PBE run on TiCo2Al2 in I4/mmm, -1% biaxial strain in the (001) plane finished: density of states within about 0.2 eV of the Fermi level = 0.830 states/eV per atom, spin polarisation near the Fermi level = -18.05 %, largest spin moment on one atom = 1.320 μB, energy relative to the unstrained cell = 0.793 meV/atom, mean in-plane stress, positive in tension = -1.101 GPa
rev-vdW-DF2 run on Ta2S5 in C2/m, at 2 GPa finished: calculated band gap = 0.00 eV
r2SCAN run on ReRu2Si in Fm-3m finished: net moment = 0.71 μB/atom
PBEsol run on aluminum (Al) finished: volume = 16.2 Å³/atom; vs experiment: volume 16.41 Å³/atom (diffraction)
PBE run on Hf2TaTiO8 in P-4m2 finished: density = 9.104 g/cm³, mean distance to the nearest neighbour = 2.022 Å, lattice constant a = 3.547 Å, lattice constant c = 10.35 Å, mean distance from the Ta site to its 4 nearest neighbours = 2.005 Å
PET-OMat-S (machine-learned potential) run on LiRu3Si2 in P6/mmm finished: bulk modulus = 155 GPa
rVV10 run on LuSnPBr in R3m finished: lattice constant a = 3.873 Å, lattice constant c = 25.90 Å, density = 5.989 g/cm³, mean distance to the nearest neighbour = 2.810 Å
PET-OMat-S (machine-learned potential) run on BaCaVO4 in I4mm, (100) in-plane biaxial strain of +1.5% finished: energy relative to the unstrained cell = 2.872 meV/atom, mean in-plane stress, positive in tension = 2.136 GPa
PBEsol run on MgZn2O3 in Cc finished: energy relative to the Imm2 order = -0.036 meV/atom
SevenNet-0 (machine-learned potential) run on Sr2ScBiO6 in P4/mmm finished: shear modulus (Hill average) = 52.41 GPa, Young's modulus (Hill average) = 136.7 GPa, elastic constant C11 = 245.4 GPa, elastic constant C12 = 54.83 GPa, elastic constant C13 = 51.98 GPa, elastic constant C33 = 236.6 GPa
PBE+U run on Ca2NiIn2O6 in I4/mmm finished: net moment = 0.14 μB/atom
r2SCAN run on CaMg2As2 in P-3m1 finished: volume = 23.3 Å³/atom; vs experiment: volume 23.26 Å³/atom (diffraction)
PBE+D3(BJ) run on TaMoSe4 in P-6m2, (0001) in-plane biaxial strain of +3% finished: strain normal to the (0001) plane = -2.336 %
PET-OMat-S (machine-learned potential) run on TaCrN2 in Pmm2 finished: lowest optical phonon at the zone centre (negative if imaginary) = 204.1 cm⁻¹
PBEsol run on InGaO3 in R3c, (10-10) in-plane biaxial strain of +1% finished: volume = 11.2 Å³/atom; vs experiment: unstrained InGaO3 (P63/mmc): volume 11.42 Å³/atom (diffraction)
PET-OMat-S (machine-learned potential) run on cobalt ferrite (CoFe2O4) in Fd-3m, 5 GPa finished: volume = 10.0 Å³/atom
PBEsol+U run on Ba2TiZrO6 in P4/mmm, +1% uniaxial strain along [100] (remark: doubtful) finished: hole mass (harmonic mean over directions) = 1.276 m_e
MACE-MPA-0 (machine-learned potential) run on SrGa2As2 in P21/c, (001) in-plane biaxial strain of -1% finished: volume = 24.7 Å³/atom
PET-OMAD-S (machine-learned potential) run on Pt2Pd2GeSi3 in Pm finished: volume = 15.0 Å³/atom
PBE run on SrTaNO2 in Pmm2 (remark: doubtful: it includes the strain energy of another functional's geometry) finished: energy of formation = -2.34 eV/atom
PBEsol run on RhCu2 in P-3m1 finished: volume = 12.3 Å³/atom
PET-MAD-S 1.6+D3(BJ) (machine-learned potential) run on tungsten disulphide (WS2) in P63/mmc, under biaxial strain of +2.4% in the (0001) plane, other dimensions fixed (remark: without LO-TO splitting) finished: top optical phonon = 422 cm-1; vs experiment: WS2 (P63/mmc): highest zone-centre phonon 438 cm⁻¹ (at 300 K, by infrared reflectance, on a pressed pellet)
HSE06@PBE run on InGa4AlAs6 in R3 finished: calculated band gap = 1.07 eV
PBE0 run on Al2NP in P3m1 finished: calculated smallest direct gap = 0.888 eV